Calculated properties

optB88-vdW gives orthorhombic As2B3GaN2 (Pmm2, #25) a calculated smallest direct gap of 1.051 eV.
HSEsol predicts that a sheet of Sb2Te3 has a calculated smallest direct gap of 1.170 eV.
GGA-PBEsol gives vacancy-ordered double perovskite Br6Rb2Sn a calculated smallest direct gap of 1.104 eV.
HSE03 gives WZ InP (+2% biaxial strain in the (0001) plane, other dimensions held) a calculated smallest direct gap of 1.190 eV. Measurements on InP (P63mc) find a band gap of 1.42 eV (nanostructure, 300 K, photoluminescence).